Calculated properties

[PBEsol] orthorhombic BaCa2Sn (Cmcm, #63): lowest optical phonon frequency at Γ (imaginary shown as negative) = 50.29 cm⁻¹
[PBEsol] monoclinic HgMgS3SeZn2 (Cm, #8): hole effective mass (harmonic mean over directions) = 0.308 m₀, GH = 21.87 GPa, Young's modulus (Voigt–Reuss–Hill average) = 58.91 GPa, Hill-averaged Poisson ratio = 0.347, longitudinal sound velocity vl (polycrystalline) = 4.343 km s⁻¹
[LDA] rhombohedral CuMg7O8 (R-3m, #166): electronic DOS in a window of about ±0.4 eV centered on the Fermi energy = 0.175 states/eV per atom, spin polarisation near the Fermi level = -82.00 %, largest atomic spin magnetic moment = 0.581 μ_B
[HSEsol] hexagonal B6ScV2 (P63/mmc, #194): computed bandgap energy = 0.00 eV
[PBEsol] monoclinic InPd6Sn2 (C2/m, #12): E_form = -0.46 eV atom⁻¹
[PBEsol] rhombohedral F6NiSb (R-3, #148), 1.5 GPa: computed bandgap energy = 0.00 eV
[PBEsol] L10 NiPt (P4/mmm, #123), +2.4% isotropic strain within the (100) plane: electronic DOS in a window of about ±0.2 eV centered on the Fermi energy = 1.551 states/eV per atom, average electron speed at the Fermi level = 3.093 10⁵ m/s, spin polarisation near the Fermi level = -50.22 %, largest atomic spin magnetic moment = 0.707 μ_B, energy relative to the unstrained structure = 18.73 meV/atom, avg. in-plane stress (+ = tension) = 9.508 GPa; vs observed: unstrained Ni0.5Pt0.5 (alloy, Fm-3m): ordered moment = 0.28 μB (for Ni, magnetic diffuse neutron scattering)
[HSE06] hexagonal C2GaSTi4 (P-6m2, #187): E_form = -1.17 eV atom⁻¹
[PBEsol] CeIrCoSi2 (I-4m2): mean atomic volume = 15.6 Å³ per atom
[rev-vdW-DF2] monoclinic P5Sb (Cm, #8), -4.5% isotropic strain within the (001) plane: electronic DOS in a window of about ±0.2 eV centered on the Fermi energy = 0.249 states/eV per atom, energy relative to the unstrained structure = 34.93 meV/atom, avg. in-plane stress (+ = tension) = -6.000 GPa
[vdW-DF-C09] monoclinic AgF4Ni (C2/m, #12), in the unit cell of PdAgF4: electronic DOS in a window of about ±0.2 eV centered on the Fermi energy = 0.374 states/eV per atom, spin polarisation near the Fermi level = -46.84 %, largest atomic spin magnetic moment = 0.788 μ_B
[PET-OMat-S (machine-learned potential)] PbGe4SiN8 (I-4), -1.6% uniaxial strain along [001]: mean atomic volume = 12.2 Å³ per atom